Relaxed structures from a DFT study of Bi on C's site in Si2CN4 (Aea2)

They can include metastable forms and reference structures, such as a clean host or a free molecule. Learned potentials proposed many of the starting structures, and made any amorphous part.

A periodic cell (BiC11N48Si24, charge -3), relaxed in r2SCAN with forces of up to 0.21 eV/Å left:
84
Lattice="10.9346 0 0 5.4673 -6.963 -7.2743 5.4673 6.963 -7.2743" pbc="T T T"
C 16.401 -0.035 -14.342
Bi 10.926 -0.148 -12.821
C 19.552 0.073 -12.136
N 19.257 -1.179 -11.886
N 18.8 1.083 -11.828
N 14.125 -1.16 -11.732
C 13.818 0.017 -11.662
N 13.561 1.184 -11.508
Si 14.113 4.02 -9.806
Si 13.115 -4.214 -9.744
Si 7.697 -4.117 -9.691
Si 15.869 -2.9 -9.685
Si 10.418 -2.845 -9.744
Si 11.4 2.798 -9.727
Si 16.874 2.774 -9.716
Si 8.676 4.15 -9.722
N 10.965 -1.251 -9.509
C 10.959 -0.042 -9.5
N 16.236 -1.268 -9.401
C 16.421 -0.071 -9.444
N 16.603 1.119 -9.396
N 10.971 1.164 -9.442
N 11.6 -3.861 -8.979
N 14.335 -3.264 -8.969
N 8.893 -3.085 -8.97
N 12.9 3.116 -8.956
N 7.444 3.225 -8.962
N 15.605 3.684 -9.015
N 17.096 -3.854 -8.927
N 10.178 3.748 -8.947
Si 15.78 4.305 -7.372
N 16.037 5.92 -7.413
Si 11.434 -4.181 -7.292
Si 14.144 -2.897 -7.296
Si 8.827 -2.565 -7.316
N 8.947 -0.859 -7.3
Si 13.109 2.777 -7.287
Si 7.597 2.944 -7.275
Si 10.391 4.118 -7.28
Si 6.149 -3.952 -7.191
N 13.676 -1.276 -7.1
C 13.563 -0.075 -7.102
C 8.442 0.225 -7.149
N 13.436 1.123 -7.051
N 10.887 5.723 -7.073
N 10.967 -5.793 -7.03
N 7.975 1.32 -6.95
N 10.266 -3.162 -6.56
N 6.092 3.275 -6.556
N 12.953 -3.88 -6.548
N 15.652 -3.168 -6.543
N 7.481 -3.104 -6.486
N 11.569 3.097 -6.529
N 14.31 3.713 -6.54
N 8.857 3.882 -6.522
N 6.553 -5.314 -6.295
Si 7.478 -4.298 -5.073
Si 10.324 -2.914 -4.852
Si 4.854 -2.819 -4.855
Si 5.97 2.848 -4.912
Si 14.159 4.2 -4.886
Si 13.102 -4.28 -4.85
Si 11.48 2.742 -4.841
Si 8.756 4.169 -4.822
C 5.415 0.014 -4.675
N 5.692 1.187 -4.681
N 10.666 -1.261 -4.552
N 5.132 -1.157 -4.618
C 10.923 -0.087 -4.591
N 11.185 1.095 -4.58
N 8.812 -3.319 -4.185
N 11.574 -3.844 -4.118
N 6.085 -3.735 -4.086
N 3.336 -3.18 -4.117
N 7.484 3.219 -4.127
N 12.972 3.16 -4.099
N 4.738 3.719 -4.11
N 10.238 3.662 -4.079
N 8.187 -1.295 -2.367
C 8.122 -0.096 -2.332
N 8.019 1.113 -2.279
N 2.921 -1.166 -2.169
C 2.797 0.034 -2.195
N 2.723 1.238 -2.185

A periodic cell (BiC23N96Si48, charge +1, atomic moments summing to 1.3 μB), relaxed in r2SCAN with forces of up to 0.10 eV/Å left:
168
Lattice="0 -13.9259 0 0 0 -14.5487 10.9346 -6.963 -7.2743" pbc="T T T"
N 10.634 -19.491 -21.608
N 10.238 -16.982 -21.066
Bi 10.907 -20.838 -20.009
Si 7.628 -18.023 -19.386
Si 10.387 -16.711 -19.375
Si 8.739 -9.788 -19.422
N 8.467 -8.1 -19.252
C 8.101 -6.943 -19.167
N 7.916 -5.76 -19.077
N 10.779 -15.112 -19.025
N 7.509 -10.695 -18.657
N 10.263 -10.101 -18.664
N 8.882 -17.116 -18.639
Si 8.718 -16.74 -16.962
Si 7.67 -11.099 -16.987
Si 4.945 -9.766 -16.98
Si 10.407 -9.793 -16.963
Si 5.978 -4.124 -16.967
C 8.194 -13.921 -16.763
N 8.049 -12.725 -16.759
N 8.341 -15.116 -16.717
N 10.787 -8.161 -16.694
N 5.337 -8.147 -16.705
C 10.932 -6.964 -16.692
C 5.463 -6.948 -16.742
N 5.6 -5.751 -16.726
N 7.502 -17.712 -16.226
N 10.239 -17.097 -16.223
N 6.158 -10.749 -16.238
N 3.428 -10.122 -16.237
N 8.891 -10.142 -16.231
N 4.768 -3.161 -16.211
Si 7.667 -18.086 -14.554
Si 6 -11.122 -14.565
Si 0.483 -11.02 -14.578
Si 3.27 -9.786 -14.561
Si 8.726 -9.791 -14.55
Si 2.223 -4.161 -14.555
Si 4.946 -16.752 -14.536
Si 10.397 -16.744 -14.541
N 10.766 -15.122 -14.276
C 5.481 -13.943 -14.309
C 10.931 -13.928 -14.305
N 5.626 -12.747 -14.306
N 2.9 -8.168 -14.26
N 8.334 -8.173 -14.294
C 2.765 -6.972 -14.314
C 8.195 -6.976 -14.322
N 2.635 -5.774 -14.301
N 8.059 -5.779 -14.299
N 0.29 -1.358 -14.284
N 5.331 -15.137 -14.243
N 6.152 -17.745 -13.797
N 8.879 -17.113 -13.805
N 7.513 -10.768 -13.808
N 2.021 -10.742 -13.828
N 4.773 -10.172 -13.809
N 10.245 -10.138 -13.804
N 0.688 -3.881 -13.792
N 3.422 -3.178 -13.789
Si 2.172 -11.113 -12.164
Si 8.723 -16.765 -12.128
N 2.342 -12.835 -12.052
Si 7.67 -11.135 -12.131
Si 4.933 -9.831 -12.133
Si 10.388 -9.776 -12.125
Si 0.541 -4.158 -12.103
Si 6.019 -4.203 -12.123
Si 3.316 -2.871 -12.112
C 2.802 -13.962 -11.922
C 8.194 -13.953 -11.889
N 8.045 -12.757 -11.872
N 10.703 -8.143 -11.855
C 5.457 -7.018 -11.884
C 10.927 -6.959 -11.881
N 5.659 -5.83 -11.872
N 3.072 -15.121 -11.794
N 8.341 -15.148 -11.844
N 5.248 -8.205 -11.835
C -0.001 -6.954 -11.79
N 0.156 -5.76 -11.756
N 7.524 -17.749 -11.372
N 10.243 -17.111 -11.386
N 0.66 -10.779 -11.392
N 6.151 -10.788 -11.384
N 3.422 -10.248 -11.382
N 8.877 -10.158 -11.379
N 2.046 -3.754 -11.364
N 4.801 -3.249 -11.359
Si 7.681 -18.092 -9.691
Si 4.955 -16.778 -9.691
Si 10.386 -16.721 -9.72
Si 0.519 -11.097 -9.692
Si 5.992 -11.133 -9.705
Si 3.261 -9.809 -9.718
Si 8.72 -9.791 -9.704
Si 2.209 -4.155 -9.691
N 5.33 -15.15 -9.453
N 10.736 -15.095 -9.463
C 5.473 -13.954 -9.467
C 10.92 -13.905 -9.483
N 2.881 -8.177 -9.523
C 2.734 -6.981 -9.518
N 2.583 -5.785 -9.469
N 5.605 -12.755 -9.429
N 0.142 -12.73 -9.432
N 8.355 -8.174 -9.4
C 8.209 -6.978 -9.444
N 8.055 -5.784 -9.423
N 8.884 -17.096 -8.95
N 2.037 -10.755 -8.957
N 7.506 -10.768 -8.96
N 4.772 -10.155 -8.964
N 10.239 -10.147 -8.958
N 6.167 -17.736 -8.936
N 0.689 -3.796 -8.948
N 3.43 -3.192 -8.95
Si 8.701 -16.714 -7.283
Si 2.202 -11.104 -7.275
Si 7.668 -11.095 -7.283
Si 4.93 -9.775 -7.293
Si 10.444 -9.827 -7.289
Si 0.532 -4.149 -7.266
Si 5.993 -4.144 -7.261
Si 3.265 -2.814 -7.278
C 2.736 -13.921 -7.05
N 2.879 -15.117 -7.026
N 8.277 -15.106 -7.024
C 8.167 -13.906 -7.032
N 2.592 -12.725 -7.024
N 8.053 -12.708 -6.972
N 5.297 -8.147 -7.045
C 5.457 -6.954 -7.037
N 0.163 -5.772 -7.003
N 5.622 -5.761 -6.963
N 7.513 -17.707 -6.513
N 0.686 -10.753 -6.529
N 6.159 -10.722 -6.534
N 3.417 -10.127 -6.535
N 8.903 -10.124 -6.547
N 2.05 -3.782 -6.528
N 4.779 -3.161 -6.522
Si 5.994 -11.077 -4.861
Si 3.266 -9.759 -4.858
Si 4.916 -16.706 -4.849
Si 0.539 -11.108 -4.849
Si 2.201 -4.125 -4.849
N 5.286 -15.081 -4.599
C 5.463 -13.89 -4.617
N 0.216 -12.738 -4.576
N 5.645 -12.7 -4.574
N 2.895 -8.134 -4.6
C 2.732 -6.94 -4.614
N 2.571 -5.747 -4.566
N 6.134 -17.663 -4.088
N 2.055 -10.733 -4.109
N 4.784 -10.109 -4.11
N 0.687 -3.764 -4.105
N 3.41 -3.149 -4.098
Si 2.203 -11.085 -2.431
Si 0.537 -4.132 -2.435
Si 3.257 -2.791 -2.419
N 2.901 -15.09 -2.167
C 2.713 -13.901 -2.17
N 0.168 -5.752 -2.164
N 2.532 -12.709 -2.11
N 0.692 -10.688 -1.693
N 2.045 -3.77 -1.671

A periodic cell (BiC23N96Si48, charge -1), relaxed in r2SCAN with forces of up to 0.11 eV/Å left:
168
Lattice="0 -13.9259 0 0 0 -14.5487 10.9346 -6.963 -7.2743" pbc="T T T"
N 10.819 -8.399 -21.264
N 10.238 -16.841 -21.095
Si 7.666 -18.176 -19.393
Si 10.35 -16.686 -19.394
Si 8.75 -9.869 -19.445
N 8.335 -8.251 -19.195
C 8.171 -7.06 -19.167
N 7.957 -5.875 -19.058
N 10.558 -15.067 -18.945
N 8.866 -17.184 -18.652
N 7.508 -10.801 -18.656
N 10.243 -10.245 -18.662
Si 8.709 -16.789 -16.986
Si 7.678 -11.144 -16.984
Si 4.975 -9.77 -17
Si 10.404 -9.798 -17.014
Si 5.977 -4.153 -16.971
N 5.441 -8.165 -16.771
N 10.739 -8.154 -16.795
C 5.496 -6.961 -16.753
N 8.294 -15.17 -16.719
C 8.174 -13.97 -16.74
N 8.047 -12.771 -16.697
N 5.557 -5.76 -16.67
N 7.498 -17.753 -16.224
N 10.226 -17.131 -16.231
N 6.161 -10.769 -16.238
N 8.899 -10.17 -16.239
N 3.452 -10.047 -16.243
N 4.781 -3.151 -16.228
Si 10.383 -16.752 -14.563
Si 4.936 -16.708 -14.551
Si 6.003 -11.09 -14.556
Si 8.745 -9.799 -14.568
Si 3.313 -9.673 -14.566
Si 2.239 -4.086 -14.558
Si 7.644 -18.091 -14.547
Si 0.514 -10.969 -14.503
C 2.963 -6.831 -14.397
N 2.904 -5.63 -14.419
N 5.394 -15.103 -14.305
N 10.735 -15.116 -14.313
C 5.497 -13.903 -14.313
N 5.609 -12.704 -14.26
N 8.379 -8.17 -14.308
N 3.071 -8.027 -14.325
C 8.188 -6.981 -14.312
N 7.997 -5.791 -14.252
N 0.112 -12.473 -13.991
N 6.129 -17.71 -13.804
N 8.873 -17.125 -13.808
N 7.527 -10.76 -13.813
N 2.054 -10.528 -13.806
N 4.811 -10.097 -13.813
N 10.257 -10.149 -13.807
N 0.694 -4.031 -13.821
N 3.401 -3.041 -13.803
Si 2.183 -11.015 -12.175
Si 8.715 -16.766 -12.133
Si 7.664 -11.124 -12.138
Si 4.944 -9.761 -12.131
Si 10.399 -9.791 -12.128
Si 0.584 -4.196 -12.122
Si 5.971 -4.132 -12.128
Si 3.27 -2.709 -12.118
N 8.314 -15.145 -11.885
C 8.17 -13.949 -11.905
C 2.765 -13.826 -11.899
N 8.021 -12.753 -11.867
N 2.599 -12.635 -11.94
N 10.742 -8.151 -11.869
C 5.462 -6.947 -11.884
N 5.564 -5.747 -11.854
N 2.982 -15.01 -11.78
N 5.366 -8.148 -11.848
C 0 -6.96 -11.721
N 0.377 -5.817 -11.683
N 7.503 -17.742 -11.387
N 10.233 -17.107 -11.384
N 6.15 -10.751 -11.394
N 0.692 -10.64 -11.388
N 8.89 -10.179 -11.382
N 3.426 -10.088 -11.382
N 2.067 -3.7 -11.378
N 4.787 -3.132 -11.379
Si 7.653 -18.127 -9.717
Si 4.957 -16.737 -9.697
Si 10.376 -16.736 -9.704
Si 0.531 -11.09 -9.742
Si 5.962 -11.12 -9.724
Si 8.715 -9.873 -9.693
Si 3.259 -9.746 -9.71
Si 2.224 -4.1 -9.712
C 0.001 0 -9.559
N 10.578 -15.073 -9.464
C 5.44 -13.93 -9.476
C 10.931 -13.919 -9.484
N 0.198 -12.735 -9.527
N 5.501 -12.726 -9.491
N 8.259 -8.251 -9.456
C 8.075 -7.06 -9.524
C 2.761 -6.92 -9.468
N 7.929 -5.862 -9.512
N 2.638 -5.721 -9.451
N 5.375 -15.13 -9.396
N 2.891 -8.119 -9.42
N 6.153 -17.738 -8.953
N 8.894 -17.214 -8.952
N 7.485 -10.841 -8.968
N 2.036 -10.719 -8.966
N 10.216 -10.237 -8.95
N 4.775 -10.122 -8.963
N 0.707 -3.759 -8.956
N 3.436 -3.139 -8.949
Bi 10.932 -20.877 -8.129
Si 8.693 -16.793 -7.284
Si 7.627 -11.21 -7.29
Si 2.189 -11.091 -7.294
Si 4.934 -9.801 -7.282
Si 6 -4.182 -7.277
Si 0.552 -4.137 -7.288
Si 3.29 -2.8 -7.272
Si 10.418 -9.903 -7.228
N 8.017 -15.252 -7.149
C 7.977 -14.05 -7.121
C -0.001 -6.963 -7.066
N 2.94 -15.098 -6.979
C 2.747 -13.909 -7.039
N 7.891 -12.852 -7.043
N 2.553 -12.72 -7.034
N 5.331 -8.188 -6.984
C 5.445 -6.99 -7.038
N 0.198 -5.773 -7.036
N 5.548 -5.79 -7.032
N 7.534 -17.842 -6.529
N 6.125 -10.798 -6.54
N 0.678 -10.739 -6.532
N 8.878 -10.344 -6.531
N 3.409 -10.131 -6.539
N 2.061 -3.764 -6.532
N 4.804 -3.183 -6.53
Si 4.964 -16.76 -4.855
Si 0.534 -11.093 -4.853
Si 5.992 -11.131 -4.857
Si 3.273 -9.764 -4.865
Si 2.217 -4.121 -4.856
N 5.374 -15.145 -4.585
C -0.001 -13.923 -4.629
C 5.476 -13.945 -4.61
N 0.191 -12.732 -4.591
N 5.573 -12.744 -4.569
N 2.922 -8.132 -4.598
C 2.766 -6.937 -4.63
N 2.614 -5.742 -4.604
N 6.148 -17.759 -4.104
N 2.043 -10.704 -4.109
N 4.786 -10.14 -4.12
N 0.7 -3.776 -4.108
N 3.431 -3.145 -4.113
Si 2.217 -11.008 -2.419
Si 0.556 -4.141 -2.427
Si 3.283 -2.756 -2.443
N 3.015 -15.019 -2.24
C 2.858 -13.823 -2.249
N 2.663 -12.634 -2.18
N 0.349 -5.803 -2.182
N 0.718 -10.635 -1.676
N 2.039 -3.664 -1.677

A periodic cell (BiC23N96Si48, charge -3), relaxed in r2SCAN:
168
Lattice="0 -13.9259 0 0 0 -14.5487 10.9346 -6.963 -7.2743" pbc="T T T"
N 10.191 -16.898 -21.1
C 8.599 -6.862 -19.458
Si 7.665 -18.177 -19.375
Si 10.317 -16.669 -19.386
Si 8.779 -9.652 -19.445
C 10.908 -13.885 -19.066
N 8.425 -8.089 -19.062
N 10.55 -15.033 -19.034
N 7.943 -5.826 -18.997
N 8.81 -17.07 -18.653
N 7.54 -10.699 -18.702
N 10.25 -10.201 -18.657
Si 8.687 -16.736 -16.983
Si 7.708 -11.076 -17.044
Si 4.994 -9.756 -17.046
Si 10.426 -9.776 -17.02
Si 5.972 -4.155 -16.989
N 5.49 -8.149 -16.918
C 8.203 -13.912 -16.755
N 8.097 -12.711 -16.784
C 5.525 -6.95 -16.817
N 8.307 -15.112 -16.655
N 10.858 -8.162 -16.731
N 5.536 -5.753 -16.64
N 6.187 -10.745 -16.272
N 3.472 -10.04 -16.273
N 7.478 -17.703 -16.22
N 10.203 -17.105 -16.222
N 8.918 -10.133 -16.244
N 4.773 -3.149 -16.235
Si 7.638 -18.078 -14.56
Si 10.373 -16.754 -14.558
Si 4.93 -16.724 -14.559
Si 6.036 -11.099 -14.595
Si 8.761 -9.781 -14.577
Si 3.416 -9.545 -14.605
N 3.588 -7.859 -14.605
Si 0.662 -10.778 -14.475
Si 2.193 -4.069 -14.545
C 3.122 -6.759 -14.449
N 5.417 -15.127 -14.298
N 10.751 -15.125 -14.271
C 5.544 -13.929 -14.345
C 10.926 -13.932 -14.315
N 5.7 -12.736 -14.335
N 8.396 -8.156 -14.282
C 8.211 -6.965 -14.325
N 8.036 -5.773 -14.293
N 2.717 -5.645 -14.254
N 0.149 -1.308 -14.046
N 6.119 -17.74 -13.814
N 8.859 -17.11 -13.801
N 7.55 -10.754 -13.829
N 4.835 -10.155 -13.834
N 2.069 -10.071 -13.774
N 10.27 -10.138 -13.81
N 0.652 -3.935 -13.841
N 3.403 -3.064 -13.809
N 0.904 -12.189 -13.605
Si 1.945 -11.253 -12.388
Si 0.549 -4.146 -12.151
Si 8.706 -16.755 -12.128
Si 7.671 -11.101 -12.148
Si 4.87 -9.86 -12.136
Si 10.409 -9.785 -12.131
Si 5.969 -4.192 -12.143
Si 3.268 -2.748 -12.122
N 8.345 -15.125 -11.863
C 8.204 -13.928 -11.907
N 8.069 -12.731 -11.894
N 5.284 -8.215 -11.857
N 10.775 -8.151 -11.875
C 5.454 -7.024 -11.907
N 5.636 -5.827 -11.899
N 3.053 -15.063 -11.752
C 2.794 -13.878 -11.757
N 0.325 -5.773 -11.738
N 2.616 -12.693 -11.645
N 7.484 -17.72 -11.396
N 10.224 -17.109 -11.375
N 6.154 -10.78 -11.402
N 0.632 -10.62 -11.367
N 3.372 -10.239 -11.443
N 8.891 -10.142 -11.393
N 2.055 -3.729 -11.393
N 4.773 -3.219 -11.383
Si 3.225 -9.848 -9.808
Si 7.64 -18.086 -9.721
Si 4.929 -16.77 -9.715
Si 10.371 -16.735 -9.695
Si 0.496 -11.082 -9.747
Si 5.989 -11.129 -9.727
Si 8.742 -9.806 -9.701
Si 2.208 -4.162 -9.737
N 7.935 -5.809 -9.572
N 10.647 -15.082 -9.462
C 5.476 -13.956 -9.483
C 0.006 -13.919 -9.511
C 10.908 -13.903 -9.483
N 5.652 -12.766 -9.462
N 0.11 -12.717 -9.476
N 2.871 -8.19 -9.522
N 8.321 -8.182 -9.469
C 2.736 -6.993 -9.537
C 8.136 -6.995 -9.549
N 2.611 -5.788 -9.484
N 5.313 -15.15 -9.439
N 6.141 -17.727 -8.952
N 8.864 -17.144 -8.963
N 7.503 -10.766 -8.982
N 2.003 -10.744 -8.965
N 4.743 -10.183 -8.995
N 10.236 -10.145 -8.953
N 0.701 -3.796 -8.965
N 3.42 -3.201 -8.957
Si 8.661 -16.733 -7.289
Si 2.171 -11.103 -7.306
Si 7.686 -11.087 -7.293
Si 4.912 -9.805 -7.327
Si 5.988 -4.16 -7.272
Si 0.543 -4.147 -7.295
Si 3.263 -2.827 -7.29
N 8.091 -15.14 -7.154
Si 10.458 -9.697 -7.23
C 2.709 -13.927 -7.063
C 8.07 -13.934 -7.119
N 5.265 -8.17 -7.087
C 5.422 -6.975 -7.084
N 2.876 -15.122 -7.047
N 2.546 -12.733 -7.014
N 8.02 -12.732 -7.039
N 0.167 -5.776 -7.016
N 5.558 -5.778 -7.043
Bi 10.061 -6.476 -6.821
N 6.141 -10.752 -6.574
N 3.397 -10.147 -6.555
N 8.884 -10.134 -6.564
N 7.497 -17.755 -6.526
N 0.664 -10.751 -6.524
N 2.05 -3.793 -6.528
N 4.772 -3.173 -6.535
Si 4.941 -16.737 -4.857
Si 6.043 -11.084 -4.891
Si 3.271 -9.785 -4.878
Si 0.529 -11.094 -4.841
Si 2.209 -4.129 -4.846
N 5.303 -15.103 -4.619
C 0.012 -13.921 -4.612
C 5.498 -13.913 -4.648
N 0.185 -12.728 -4.571
N 5.691 -12.724 -4.619
N 2.924 -8.143 -4.631
C 2.766 -6.948 -4.636
N 2.606 -5.753 -4.586
N 4.781 -10.166 -4.152
N 6.123 -17.72 -4.11
N 2.038 -10.71 -4.098
N 0.69 -3.784 -4.105
N 3.41 -3.136 -4.11
Si 2.222 -11.029 -2.4
Si 0.531 -4.109 -2.41
Si 3.263 -2.764 -2.429
N 2.94 -15.047 -2.205
C 2.761 -13.854 -2.195
N 2.613 -12.657 -2.161
N 0.234 -5.765 -2.186
N 0.702 -10.656 -1.666
N 2.045 -3.723 -1.684

A periodic cell (BiC23N96Si48, charge -2, atomic moments summing to 0.6 μB), relaxed in r2SCAN with forces of up to 0.17 eV/Å left:
168
Lattice="0 -13.9259 0 0 0 -14.5487 10.9346 -6.963 -7.2743" pbc="T T T"
N 10.233 -17.036 -21.069
Bi 10.846 -20.69 -20.276
Si 7.63 -18.115 -19.361
Si 10.374 -16.699 -19.383
Si 8.724 -9.796 -19.438
C 10.858 -13.862 -19.157
N 10.573 -15.034 -19.092
N 8.241 -8.196 -19.123
C 8.01 -7.014 -19.084
N 7.766 -5.836 -18.967
N 7.53 -10.796 -18.677
N 10.239 -10.1 -18.66
N 8.867 -17.163 -18.631
Si 8.713 -16.783 -16.961
Si 7.684 -11.132 -16.998
Si 10.412 -9.772 -16.985
Si 5 -9.741 -17.036
Si 5.957 -4.131 -16.951
N 5.558 -8.141 -16.935
C 5.533 -6.942 -16.813
N 8.308 -15.156 -16.714
C 8.185 -13.958 -16.743
N 8.057 -12.758 -16.71
C 10.925 -6.957 -16.735
N 5.523 -5.743 -16.652
N 10.772 -8.155 -16.65
N 6.167 -10.756 -16.261
N 3.476 -9.96 -16.258
N 7.487 -17.738 -16.207
N 10.229 -17.123 -16.21
N 8.899 -10.162 -16.243
N 4.769 -3.129 -16.211
Si 5.995 -11.09 -14.579
Si 8.744 -9.817 -14.567
Si 3.423 -9.419 -14.591
N 3.656 -7.726 -14.616
Si 7.648 -18.103 -14.536
Si 10.393 -16.784 -14.536
Si 4.951 -16.701 -14.533
Si 0.777 -10.762 -14.454
Si 2.185 -3.985 -14.53
C 3.102 -6.667 -14.432
N 5.474 -15.114 -14.294
N 10.748 -15.149 -14.257
C 5.52 -13.908 -14.321
N 5.592 -12.707 -14.291
N 8.367 -8.193 -14.284
C 8.19 -7.001 -14.315
N 8.014 -5.809 -14.286
N 2.589 -5.599 -14.208
N 6.134 -17.735 -13.791
N 8.882 -17.154 -13.781
N 7.533 -10.798 -13.84
N 10.26 -10.176 -13.822
N 4.839 -10.083 -13.829
N 0.664 -3.695 -13.819
N 3.421 -3.02 -13.786
N 1.306 -12.15 -13.658
N 2.063 -9.862 -13.729
Si 2.101 -11.165 -12.354
Si 7.669 -11.161 -12.164
Si 0.533 -4.082 -12.169
Si 8.735 -16.805 -12.101
Si 4.918 -9.838 -12.127
Si 10.402 -9.817 -12.14
Si 5.994 -4.201 -12.117
Si 3.296 -2.722 -12.089
C 8.206 -13.987 -11.903
N 8.059 -12.791 -11.92
N 10.76 -8.18 -11.901
C 5.492 -7.029 -11.864
N 5.651 -5.831 -11.877
N 0.181 -5.718 -11.878
N 8.358 -15.181 -11.83
N 5.342 -8.221 -11.786
N 3.139 -15.032 -11.695
C 2.877 -13.84 -11.646
N 2.67 -12.663 -11.496
N 7.518 -17.777 -11.364
N 10.253 -17.15 -11.351
N 6.157 -10.823 -11.41
N 0.688 -10.641 -11.364
N 3.415 -10.21 -11.431
N 8.886 -10.199 -11.418
N 2.041 -3.704 -11.391
N 4.794 -3.234 -11.359
Si 3.253 -9.852 -9.782
Si 7.689 -18.136 -9.683
Si 4.958 -16.806 -9.689
Si 10.408 -16.761 -9.673
Si 5.994 -11.17 -9.731
Si 0.534 -11.089 -9.738
Si 8.723 -9.839 -9.736
Si 2.207 -4.166 -9.744
N 8.271 -8.219 -9.561
C 2.737 -7.005 -9.553
C 5.503 -14 -9.451
N 5.661 -12.807 -9.457
N 0.128 -12.722 -9.465
N 2.911 -8.197 -9.496
C 8.192 -7.022 -9.495
N 2.566 -5.806 -9.548
N 5.362 -15.197 -9.375
N 10.705 -15.11 -9.437
N 8.077 -5.823 -9.399
N 7.504 -10.803 -8.981
N 4.763 -10.215 -8.986
N 10.207 -10.201 -8.98
N 0.697 -3.8 -8.972
N 3.435 -3.237 -8.951
N 6.166 -17.786 -8.935
N 8.889 -17.144 -8.941
N 2.028 -10.751 -8.948
N 10.828 -7.997 -7.398
Si 8.718 -16.779 -7.264
Si 2.193 -11.128 -7.292
Si 7.708 -11.123 -7.3
Si 4.935 -9.842 -7.321
Si 10.422 -9.577 -7.338
Si 0.546 -4.169 -7.298
Si 6.003 -4.202 -7.258
Si 3.274 -2.855 -7.289
C 2.733 -13.955 -7.069
C 8.155 -13.963 -7.066
N 5.298 -8.208 -7.079
C 5.455 -7.014 -7.06
N 8.213 -15.169 -7.05
N 2.91 -15.148 -7.046
N 2.557 -12.763 -7.032
N 8.077 -12.758 -7.025
C 0 -6.996 -7.045
N 0.186 -5.804 -7.045
N 5.6 -5.819 -6.981
N 6.166 -10.788 -6.564
N 8.892 -10.127 -6.556
N 7.516 -17.78 -6.498
N 0.689 -10.774 -6.509
N 3.427 -10.182 -6.543
N 2.05 -3.805 -6.531
N 4.782 -3.218 -6.526
Si 4.921 -16.747 -4.857
Si 6.016 -11.126 -4.889
Si 3.287 -9.789 -4.875
Si 0.561 -11.126 -4.823
Si 2.209 -4.14 -4.846
C 5.463 -13.931 -4.652
N 5.302 -15.123 -4.643
N 0.242 -12.767 -4.554
N 5.624 -12.74 -4.604
N 2.95 -8.145 -4.649
C 2.784 -6.952 -4.645
N 2.63 -5.757 -4.59
C 0.032 -0.029 -4.61
N 6.123 -17.687 -4.075
N 2.062 -10.705 -4.085
N 4.804 -10.157 -4.144
N 0.69 -3.808 -4.111
N 3.405 -3.141 -4.103
Si 2.267 -11.01 -2.386
Si 0.538 -4.131 -2.414
Si 3.261 -2.734 -2.427
N 2.978 -15.015 -2.212
C 2.834 -13.817 -2.198
N 2.745 -12.615 -2.167
C 0.034 -6.968 -2.188
N 0.304 -5.794 -2.168
N 2.039 -3.681 -1.675
N 0.74 -10.69 -1.643
